Simulation summary

Task: estimate the DFT-r2SCAN result for Pt6CuSn (space group Fm-3m, #225).
Answer: shear elastic modulus 67 GPa and elastic modulus 183 GPa

Q: What does the study of adsorption in HSE06 (starting from r2SCAN's structures) give for the (01-12) face of delafossite copper scandium oxide (space group R-3m, #166)?
A: The adsorption energy E_ads of OH calculated with the HSE06 hybrid functional is 0.56 eV.

Task: estimate the r2SCAN, against HSE06's band edges result for Ti_Sn in rutile stannic oxide (space group P4_2/mnm, #136).
Answer: donor energy level below the bottom of the conduction band 2.49 eV and distance of the deepest charge transition level from the closer band edge 0.35 eV

Task: estimate the r2SCAN+rVV10 result for RbYS2 (space group R-3m, #166).
Answer: average volume per atom 27 Å³/atom
Measurements on it find a volume of 26.95 Å³/atom (302 K, diffraction).